Computed values

| Formula | Space group | System | Method | Remark | Result | experiment |
|---|---|---|---|---|---|---|
| Ag2CdPbS3Te | Cm | - | PET-OMat-S (machine-learned potential) | - | bulk modulus B0 43 GPa | - |
| MgZn2Se3 | I-4m2 | - | r2SCAN | - | direction-averaged hole mass mh (harmonic mean) 0.371 m_e | - |
| Fe2Ni3Cu | P4/mmm | biaxial ε∥ = -1.5%, (110) plane | PBEsol | - | strain perpendicular to the (110) plane 1.901 % | - |
| MgHgZnCdS4 | Cm | - | r2SCAN | - | ΔHf -0.90 eV per atom | - |
| ZnO | R3m | - | HSE06 | - | calculated direct gap Eg,dir 2.447 eV | ZnO (P63mc): band gap 3.44 eV (0 K) |
| Pb3MgHg2Te6 | Cmmm | pressure: 4 GPa | r2SCAN | - | electronic density of states near the Fermi level (within about 0.4 eV) 0.249 states/eV per atom | - |
| Ni5Sn2 | P4/mmm | - | PBEsol | - | electronic density of states near the Fermi level (within about 0.2 eV) 0.441 states/eV per atom; Voigt–Reuss–Hill shear modulus 54.72 GPa; modulus of elasticity (Hill average) 147.4 GPa; stiffness matrix element C11 194.5 GPa; stiffness matrix element C12 136.2 GPa; stiffness matrix element C13 145.1 GPa | - |
| MgY2Zn2Cd2 | P-1 | ordered P-1 structure with 43% unlike-atom pairs | HSE03 | doubtful: it includes the strain energy of another functional's geometry | energy relative to the ordered C2/m structure 16.69 meV atom⁻¹ | - |
| Ba5Ga | P4/mmm | - | PBEsol | - | lowest zone-centre optic mode frequency (negative when imaginary) 29.80 cm⁻¹ | - |
| Pt | R-3m | +2% (0001) biaxial strain, out-of-plane dimension fixed | MS2 | - | electronic density of states near the Fermi level (within about 0.2 eV) 1.946 states/eV per atom; mean Fermi speed 3.287 10⁵ m/s | - |
| Pb2CdSnTe4 | I4/mmm | - | PET-MAD-S 1.6 (machine-learned potential) | - | highest zone-center phonon frequency of the computed cell 110.5 cm⁻¹; energy per atom referenced to the P4mm-ordered phase with 29% unlike pairs 1.348 meV atom⁻¹ | - |
| Mg2PN3 | Cmc21 | +1.5% uniaxial strain along [001], other dimensions held | r2SCAN | - | calculated bandgap 4.26 eV | unstrained Mg2PN3 (Cmc21): band gap 5.0 eV (powder, diffuse reflectance) |